DFT results

Calculations on AlBaGeH (P3m1) (under 2 GPa pressure) with PBE+D3(BJ) yield a calculated band gap of 0.7 eV.

Calculations on GeS (R3m) with HSE06@PBE (remark: doubtful: the step to a band edge, which was taken from another method's bands, may not hold here) yield a calculated band gap of 0.2 eV. Experimentally, GeS (orthorhombic layered alpha-GeS, Pnma) has a band gap of 1.56 eV (300 K, optical absorption).

Calculations on AlSb with GW (G₀W₀@PBE) yield a calculated band gap of 1.6 eV. Measurements on AlSb (F-43m) find a band gap of 1.58 eV (sphalerite, 300 K, indirect).

With GW (G₀W₀@PBE), we obtain for rock-salt CaS (Fm-3m) (-1% uniaxial strain along [001]) a calculated band gap of 4.0 eV. Experiment gives unstrained CaS (Fm-3m) a band gap of 4.4 eV (indirect).

With HSEsol, we obtain for K8Se3S (Pm-3m) a calculated band gap of 3.1 eV.

Calculations on rutile SnO2 (P42/mnm) (under biaxial strain of -2% in the (001) plane) with PBE0 yield a calculated band gap of 3.7 eV. As measured, unstrained SnO2 (rutile, P42/mnm) has a band gap of 3.7 eV (0 K).

With PBE+D3(BJ), we obtain for AlGaPSb (Pmm2) (-2.4% [010] uniaxial strain) (remark: doubtful: the gap is so narrow that the bands may be crossed or inverted) a calculated band gap of 0.1 eV.

With GW (G₀W₀@PBE), we obtain for rock salt NaBr a calculated band gap of 6.6 eV. Experiment gives it a band gap of 7.1 eV.